Pb$_2$HfTiO$_6$ in I4mm, #107, -2% biaxial strain parallel to (100) by RPBE → calculated minimum vertical band gap 2.410 eV
Cd$_2$TiSiO$_6$ in Fm-3m, #225 by MACE-MPA-0+D3(BJ) (machine-learned potential) (remark: without LO-TO splitting) → top zone-centre optical mode 869 cm^-1
InGaTe$_3$ in R32, #155 by MACE-MPA-0 (machine-learned potential) → average volume per atom 30.6 Å³/atom
S in Pmma, #51 by PBE (remark: doubtful) → c-axis lattice parameter 4.662 Å
HfTi$_2$TaO$_8$ in Cmmm, #65 by PBEsol → average volume per atom 11.3 Å³/atom
TiNb$_2$TaC$_4$ in P2/m, #10, +1.2% biaxial strain parallel to (100) by PBE → longest Ti–neighbour distance in the first coordination sphere 2.219 Å, strain along the (100) plane normal -0.800 %
Li$_4$NH in I4$_1$/a, #88 by PBE → average volume per atom 9.7 Å³/atom [lab value: volume = 9.79 Å³/atom (293 K, diffraction)]
2H-SiC, +0.75% biaxial strain parallel to (10-10) by Vashishta (force field) → strain energy 1.525 meV per atom, direction-averaged in-plane stress σ$_{ip}$ (positive for tension) 3.212 GPa
TiGeSiO$_6$ in P2, #3, -2% biaxial strain parallel to (001) by PBEsol (remark: doubtful) → directionally averaged hole effective mass (harmonic mean) 2.821 mₑ
PtNi$_3$Si$_4$ in Pmc2$_1$, #26, uniaxial strain ε = +2% along [100] by LAK → DOS within ~0.4 eV of E$_F$ 0.248 states/eV per atom
Nb$_4$FeS$_8$ in F-43m, #216 by PBEsol → density ρ 4.721 g/cm^3, average nearest-neighbor distance 2.345 Å, unit-cell parameter a 9.873 Å, average distance from the Nb site to its 6 nearest neighbors 2.501 Å
Mo$_4$SSe$_7$ in Pm, #6, +0.75% biaxial strain parallel to (001) by HSE06@PBE → calculated minimum vertical band gap 1.565 eV
CaAgAs in P-62m, #189, +0.8% biaxial strain parallel to (0001) by PBE → lowest optical-branch frequency at the BZ center (negative for an imaginary mode) 68.24 cm^-1
SnCSi$_6$ in R3m, #160, +1.5% (0001) biaxial strain, out-of-plane dimension fixed by PBE → strain energy 5.897 meV per atom, direction-averaged in-plane stress σ$_{ip}$ (positive for tension) 3.244 GPa
NbReS$_2$Se$_2$ in P-6m2, #187 by PBEsol → DOS within ~0.2 eV of E$_F$ 0.666 states/eV per atom, degree of spin polarisation around E$_F$ 18.66 %, largest on-site spin moment 0.375 μB
Cd$_2$Ni$_2$OF$_6$ in Fd-3m, #227 by r²SCAN → largest on-site spin moment 1.750 μB
CuSbS$_2$ in C2/c, #15 by PBE → E$_{form}$ -0.22 eV atom⁻¹ [lab value: CuSbS2 (Pnma): formation enthalpy = -0.329 eV per atom (at 298 K, by electromotive force measurements)]
RbInPdO3 in Imm2 by MACE-MPA-0 (machine-learned potential) (remark: without LO-TO splitting) → top zone-centre optical mode 568 cm^-1
niccolite (NiAs), -3% biaxial strain parallel to (0001) by MACE-MPA-0 (machine-learned potential) → average volume per atom 14.1 Å³/atom [lab value: unstrained NiAs (P63/mmc): volume = 14.07 Å³/atom (diffraction)]
HfSSe in P3m1, #156 by LDA → polycrystalline shear modulus in the Voigt-Reuss-Hill approximation 28.51 GPa, VRH Young's modulus 68.95 GPa, stiffness matrix element C11 139.1 GPa, stiffness matrix element C12 27.40 GPa, stiffness matrix element C13 8.41 GPa
La$_2$O$_2$Se in P-3m1, #164, -0.5% biaxial strain parallel to (10-10) by r²SCAN → electron band mass 0.89 mₑ
Ca$_3$SiGe$_5$ in R3, #146 by PBE → unit-cell parameter a 6.984 Å, c-axis lattice parameter 14.96 Å, density ρ 4.031 g/cm^3, average nearest-neighbor distance 2.693 Å, minimum distance from Ge to its nearest neighbors 2.491 Å, longest Ge–neighbour distance in the first coordination sphere 2.574 Å
FeRhPdSn in F-43m, #216, under an applied pressure of 15 GPa by LAK → DOS within ~0.2 eV of E$_F$ 0.642 states/eV per atom, average electron speed at the Fermi level 3.865 10⁵ m/s, degree of spin polarisation around E$_F$ -39.04 %, largest on-site spin moment 3.255 μB
Hf$_2$Zr$_3$S$_7$Se$_3$ in P3m1, #156, +1.5% biaxial strain parallel to (0001) by rev-vdW-DF2 → average volume per atom 23.6 Å³/atom
cubic ZnSe by GW (G₀W₀@PBE) → calculated band-gap energy 2.11 eV [lab value: band gap = 2.7 eV (bulk)]
Pt$_3$PdGeSi$_3$ in Pm, #6, +1.5% biaxial strain parallel to (100) by r²SCAN → DOS within ~0.2 eV of E$_F$ 0.245 states/eV per atom
BaAgMnF$_6$ in Cc, #9 by PBE+U → E$_{form}$ -2.92 eV atom⁻¹
AuBi$_3$ in P4/mmm, #123, under an applied pressure of 1 GPa by PBE → calculated band-gap energy 0.00 eV
YMn3Ta3Ge6 in P6mm, No. 183 by r²SCAN (remark: doubtful) → E$_{form}$ -0.29 eV atom⁻¹
In$_2$Ga$_2$P$_3$As in Pm, #6 by PBE → calculated band-gap energy 0.38 eV
rock salt KBr in Fm-3m, #225 by PBE → K$_0$ 13 GPa [lab value: bulk modulus = 14.8 GPa]
CaAgGe in P-62m by rSCAN → average volume per atom 21.4 Å³/atom